Benchmark for triple perovskite Ba3CoTa2O9

### Net moment
| source | value | notes |
|---|---|---|
| WC | 0.2 μB/atom | calculated |
| r2SCAN+U | 0 μB/atom | calculated |
| HSE06 | 0.2 μB/atom | calculated |
| PBEsol | 0.2 μB/atom | calculated |
| r2SCAN | 0.2 μB/atom | calculated |
| expt. | 0.1033 μB | saturation moment per atom, hexagonal (trigonal) triple perovskite, powder, 2.1 K, magnetisation isotherm |